DFT results

formula & symmetry & functional & result & experimental value \\
\hline
Cm3BO6 & Cmc21 & r²SCAN+rVV10 & enthalpy of formation -3.33 eV/atom & - \\
Rb3CrO3 & P63/mcm, no. 193 & DFT-r2SCAN & maximum local moment m_max 1.93 Bohr magnetons; spontaneous magnetization 0.00 T; abs((N_↑ − N_↓)/(N_↑ + N_↓)) at EF 0.0 % & - \\
Ruddlesden–Popper Na2Gd2Ti3O10 & - & DFT-r2SCAN & V/N 12.0 Å3/atom & - \\
LuAsS & P4/nmm, no. 129 & DFT-r2SCAN & enthalpy of formation -1.67 eV/atom & - \\
SrB4O7 & C2, no. 5 & DFT-PBE & density ρ 3.87 g/cc; cohesive energy 6.63 eV/atom & SrB4O7 (orthorhombic, Pmn21): density 4.01 g/cm³ (single crystal) \\
Ba3Tm2O6 & R-3c & DFT-PBEsol & f-electron excitation energy to the unoccupied bands in the Hubbard-I approximation 5.1 eV & - \\
K3CoF6 & Fm-3m & r²SCAN+U & density ρ 3.06 g/cc; decomposition energy ΔEd (compound minus competing phases) 26 meV/atom & density 3.11 g/cm³ (cubic) \\
cubic spinel LiMn2O4 & - & DFT-PBE & enthalpy of formation -1.78 eV/atom & formation enthalpy -1381 kJ/mol, or -2.044 eV/atom (298 K) \\
Ta3Co2B4 & C2/m, no. 12 & DFT-PBE & V/N 10.4 Å3/atom & - \\
Tm3Lu3AuBi2 & P-62m, no. 189 & DFT-r2SCAN & decomposition energy ΔEd (compound minus competing phases) 31 meV/atom; total DOS at the Fermi energy 0.83 per eV per atom & - \\
Cr3O4 & I41/amd, no. 141 & r²SCAN+U & calculated direct band gap 1.61 eV & - \\
WON & P21/c, no. 14 & DFT-r2SCAN & V/N 10.1 Å3/atom & - \\